1. tetragonal MgHgZn₂Te₄ (space group P4̄m2): PBEsol hole mass (harmonic mean over directions) 0.157 m_e
2. cubic GdPt₄Ge₁₂ (space group Im3̄): PBE+U net magnetic moment 0.4 μB per atom
3. w-AlN, -1% biaxial strain in the (0001) plane: PBEsol energy relative to the unstrained cell 3.117 meV/atom, mean in-plane stress, positive in tension -4.727 GPa
4. orthorhombic SrCaC₂O₆ (space group Pmc2₁), +2.25% biaxial strain in the (001) plane, other dimensions held: r2SCAN mean distance to the nearest neighbour 1.532 Å, shortest distance from Sr to its first shell of neighbours 2.590 Å, longest distance from Sr to its first shell of neighbours 2.855 Å
5. tetragonal KLaHf₂O₆ (space group P4/mmm): PBE (remark: doubtful) mean electron effective mass 1.25 electron masses
6. Ag3As (space group Pm-3m): PBE volume 18 Å³ per atom
7. tetragonal ScSr₂VO₆ (space group P4/mmm), at 4 GPa: PBE volume 12 Å³ per atom
8. hexagonal HfMoN₂ (space group P6₃/mmc), at 4 GPa: PBEsol volume 11 Å³ per atom
9. marcasite-type RuAs2 (space group Pnnm), +2.4% biaxial strain in the (001) plane: PW91 lowest optical phonon at the zone centre (negative if imaginary) 119.7 cm⁻¹
10. cubic AuMn (space group Pm3̄m), on the lattice of VMn: PBEsol net magnetic moment 1.6 μB per atom
11. orthorhombic Hf₄CN₃ (space group Cmmm), on the lattice of Ti4CN3: PBE computed band gap 0.0 eV
12. monoclinic NiPS₃ (space group C2/m), +1% biaxial strain in the (001) plane: LDA largest spin moment on one atom 0.931 μB, energy relative to the unstrained cell 2.225 meV/atom, mean in-plane stress, positive in tension 2.063 GPa [expt.: unstrained NiPS3 (monoclinic layered honeycomb, C2/m): ordered moment = 1.05 μB (for Ni, quoted from earlier experiment)]
13. monoclinic Ga₄TeSeS₂ (space group Pm): revPBE computed smallest direct gap 1.590 eV
14. beta-BiI, +1% uniaxial strain along [100]: PBE+D3(BJ) lattice constant a 14.61 Å, lattice constant b 4.362 Å, lattice constant c 10.56 Å, density 7.013 g/cm³, mean distance to the nearest neighbour 3.088 Å, shortest distance from Bi to its first shell of neighbours 3.037 Å [expt.: BiI (C2/m): a = 14.213, b = 4.423, c = 19.939 Å (single crystal, 295 K, single-crystal X-ray diffraction, on the paper's own axes)]
15. tetragonal Mn₃IrP (space group P4̄m2): PBE net magnetic moment 0.0 μB per atom
16. tetragonal PrFe₄As₂ (space group P4₂/mnm): PBE volume 16 Å³ per atom
17. hexagonal WMoSe₂Te₂ (space group P6̄m2), -1.2% biaxial strain in the (0001) plane: LDA computed smallest direct gap 0.756 eV
18. ScIn3N4 (space group Pm-3m), -2.4% uniaxial strain along [111]: PW91 (remark: doubtful: the gap is so narrow that the bands may be crossed or inverted) computed band gap 0.0 eV
19. In2PAs (space group R3m): MACE-MPA-0+D3(BJ) (machine-learned potential) formation energy -0.2 eV per atom
20. cubic Rb₂Te (space group Fm3̄m), on the lattice of K2Te: r2SCAN mean distance to the nearest neighbour 3.544 Å, mean distance from the Rb site to its 4 nearest neighbours 3.544 Å
21. trigonal NbWC (space group P3m1): SevenNet-l3i5 (machine-learned potential) bulk modulus 211 GPa
22. monoclinic GeSSe (space group C2): SevenNet-0 (machine-learned potential) (remark: doubtful: it relaxed to a cell whose proportions differ from the given one's by over 8%) volume 27 Å³ per atom
23. triclinic Mg₄Si₃GeN₈ (space group P1): PBEsol hole mass (harmonic mean over directions) 1.553 m_e
24. monoclinic InAl₃O₆ (space group Cm): LAK mean electron effective mass 0.38 electron masses
25. orthorhombic AuGaF₄ (space group Cmmm): r2SCAN+D3(BJ)-ATM (remark: doubtful) hole mass (harmonic mean over directions) 1.848 m_e
26. orthorhombic Sc₂InGaN₄ (space group Pmm2), -0.5% biaxial strain in the (001) plane: PBE energy relative to the unstrained cell 0.807 meV/atom, mean in-plane stress, positive in tension -2.063 GPa
27. trigonal InGaAlP₃ (space group P3m1): PET-OMat-S (machine-learned potential) formation energy -0.4 eV per atom
28. trigonal MgGe₂SnO₅ (space group P3m1): rVV10 (remark: doubtful) lattice constant c 14.80 Å
29. trigonal AgSn (space group P3m1): r2SCAN+D3(BJ) (remark: doubtful) density of states within about 0.2 eV of the Fermi level 0.324 states/eV per atom
30. cubic FeCoPt₂ (space group F4̄3m): EAM (force field) lowest optical phonon at the zone centre (negative if imaginary) 145.9 cm⁻¹
31. wurtzite GaN: GFN1-xTB (tight binding) (remark: without LO-TO splitting) highest zone-center phonon frequency 461 cm⁻¹ [expt.: highest zone-centre phonon = 692 cm⁻¹ (300 K, inelastic x-ray scattering)]
32. trigonal MgZnSe₂ (space group P3m1): MACE-MPA-0 (machine-learned potential) bulk modulus 50 GPa